{"formula": "hexagonal MnPdP", "sg": "P-62m, #189", "xc": "DFT (PBEsol)", "remark": "not the ground state", "stiffness matrix element C13 [GPa]": 75.06, "stiffness matrix element C33 [GPa]": 157.1, "stiffness matrix element C44 [GPa]": 60.91, "maximum local spin moment [μB]": 2.902, "VRH Poisson's ratio": 0.349, "polycrystalline longitudinal sound velocity [km s⁻¹]": 4.624}
{"formula": "NiAu", "sg": "R-3m", "xc": "PBEsol+SOC", "electronic DOS in a window of about ±0.2 eV centered on the Fermi energy [states/eV per atom]": 1.297, "maximum local spin moment [μB]": 0.412, "maximum on-site orbital magnetic moment (absolute value) [μB]": 0.051}
{"formula": "monoclinic Rh7Sn3", "sg": "C2/m, #12", "case": "at 6 GPa", "xc": "DFT (PBEsol)", "electronic DOS in a window of about ±0.2 eV centered on the Fermi energy [states/eV per atom]": 0.622}
{"formula": "Y2PtPd3", "sg": "R-3m", "xc": "DFT (PBEsol)", "remark": "without LO-TO splitting", "top zone-centre optical mode [cm-1]": 272}
{"formula": "orthorhombic Zr3Fe2Cu", "sg": "Cmmm, #65", "xc": "MS-B86bl", "remark": "doubtful: it includes the strain energy of another functional's geometry", "E_form [eV/atom]": -0.2}
{"formula": "orthorhombic Ru3CuPtNi7", "sg": "Pmmm, #47", "xc": "DFT (PBEsol)", "incompressibility [GPa]": 258}
{"formula": "tetragonal Rh5TlAl4", "sg": "P4/mmm, #123", "xc": "r2SCAN meta-GGA", "average volume per atom [Å³/atom]": 14}
{"formula": "orthorhombic NbVO4", "sg": "Pmn21, #31", "xc": "HSE06 hybrid DFT", "remark": "doubtful", "calculated bandgap [eV]": 1.5}
{"formula": "Ag2CuPO4", "sg": "P1", "case": "-0.8% uniaxial strain along [001]", "xc": "r2SCAN meta-GGA", "calculated bandgap [eV]": 0.6}
{"formula": "tetragonal SrCaCoMoO6", "sg": "P42/m, #84", "xc": "DFT (PBEsol)", "E_form [eV/atom]": -2.3}
{"formula": "monoclinic NbCo4Mo", "sg": "C2/m, #12", "xc": "DFT (PBEsol)", "incompressibility [GPa]": 241}
{"formula": "tetragonal ZrSnS4", "sg": "P-4m2, #115", "case": "-1% uniaxial strain along [001]", "xc": "HSE06 hybrid DFT", "calculated bandgap [eV]": 1.8}
{"formula": "Ti3MoAl2", "sg": "P-3m1", "xc": "DFT-LDA", "electronic DOS in a window of about ±0.2 eV centered on the Fermi energy [states/eV per atom]": 0.469}
{"formula": "HfPdPtAl", "sg": "F-43m", "xc": "MACE-MPA-0 (machine-learned potential)", "remark": "without LO-TO splitting", "top zone-centre optical mode [cm-1]": 228}
{"formula": "PtNi", "sg": "P213", "xc": "PET-OMat-S (machine-learned potential)", "average volume per atom [Å³/atom]": 14}
{"formula": "CdSe", "sg": "Fm-3m", "case": "+1.5% uniaxial strain along [001]", "xc": "DFT (PBEsol)", "average volume per atom [Å³/atom]": 22, "experimental value": "unstrained CdSe (P63mc): volume = 28.05 Å³/atom (diffraction)"}